First-principles data

Q: What does GGA-PBEsol give for NbV2RuN4 (space group P3m1, No. 156)?
A: The mean atomic volume is 9.3 Å^3/atom.

Q: What does HSE give for KCaI2Br (space group Cmcm)?
A: The mean atomic volume is 38.5 Å^3/atom.

Task: estimate the optPBE-vdW result for MgPd4Zn2Ga (space group P4/mmm, No. 123).
Answer: mean atomic volume 15.1 Å^3/atom

Q: What does vdW-DF3-opt1 give for TiAuSi2 (space group P4/mmm)?
A: The mean atomic volume is 15.0 Å^3/atom.

Task: estimate the r²SCAN+D3(BJ) result for Au2N2C2SO (space group Pm, No. 6) (+1% isotropic strain within the (001) plane).
Answer: mean atomic volume 17.8 Å^3/atom

Q: What does Tersoff (force field) give for SiGe (space group Imm2, No. 44) (-1.6% isotropic strain within the (001) plane)?
A: The mean atomic volume is 22.2 Å^3/atom.

Task: estimate the GGA-PBEsol result for Y2ZrCu3 (space group P-3m1, No. 164).
Answer: mean atomic volume 18.9 Å^3/atom

Q: What does GGA-PBEsol give for CuIr3 (space group Cmmm, No. 65) (-2.4% uniaxial deformation along [100])?
A: The mean atomic volume is 13.5 Å^3/atom.

Q: What does HSE give for Mg2EuAs2 (space group P-3m1) (-1.5% biaxial strain in the (0001) plane)?
A: The mean atomic volume is 24.1 Å^3/atom.

Q: What does GGA-PBEsol give for Dy2Pt2BiSb (space group P-4m2, No. 115)?
A: The mean atomic volume is 24.0 Å^3/atom.

Q: What does PET-MAD-S 1.6 (machine-learned potential) give for Pd3PtPb4 (space group Pm, No. 6)?
A: The mean atomic volume is 21.3 Å^3/atom.

Q: What does r²SCAN+D3(BJ) give for ZrTeHBr (space group R3m, No. 160)?
A: The mean atomic volume is 21.1 Å^3/atom.

Q: What does PET-OMAD-S (machine-learned potential) give for ZnCd2Se3 (space group P3m1) (-3% uniaxial strain along [0001])?
A: The mean atomic volume is 25.9 Å^3/atom.

Task: estimate the PBEsol+SOC result for CsLi2N (space group P1, No. 1).
Answer: mean atomic volume 20.5 Å^3/atom

Task: estimate the HSE result for MgPtPd2 (space group P4/mmm, No. 123).
Answer: mean atomic volume 15.2 Å^3/atom

Q: What does PET-MAD-S 1.6 (machine-learned potential) give for CuInAl3GaO8 (space group R3m, No. 160) (-0.5% isotropic strain within the (0001) plane)?
A: The mean atomic volume is 10.1 Å^3/atom.

Q: What does vdW-DF3-opt1 give for Pd2Cd5Ag (space group Cmmm, No. 65)?
A: The mean atomic volume is 17.8 Å^3/atom.

Task: estimate the HSE result for Pd2Cd3 (space group P-3m1).
Answer: mean atomic volume 20.0 Å^3/atom

Q: What does r²SCAN give for Sn6SiO8 (space group F-43m, No. 216)?
A: The mean atomic volume is 18.5 Å^3/atom.
Experiment gives Sn6SiO8 (P63mc) a volume of 18.77 Å³/atom (diffraction).

Task: estimate the GGA-PBEsol result for Co3Al (space group Fm-3m).
Answer: mean atomic volume 11.0 Å^3/atom

Task: estimate the SevenNet-0 (machine-learned potential) result for Sc3NiAl5 (space group P-62m).
Answer: mean atomic volume 17.7 Å^3/atom

Task: estimate the DFT-LDA result for CsCuC2 (space group P42/mmc, No. 131).
Answer: mean atomic volume 25.4 Å^3/atom

Task: estimate the PET-MAD-S 1.6+D3(BJ) (machine-learned potential) result for hydrogen (space group P63/mmc, No. 194) (remark: doubtful: it relaxed to a cell whose proportions differ from the given one's by over 8%).
Answer: mean atomic volume 13.2 Å^3/atom

Task: estimate the r²SCAN result for thortveitite-type scandium pyrogermanate (+3% isotropic strain within the (100) plane).
Answer: mean atomic volume 12.8 Å^3/atom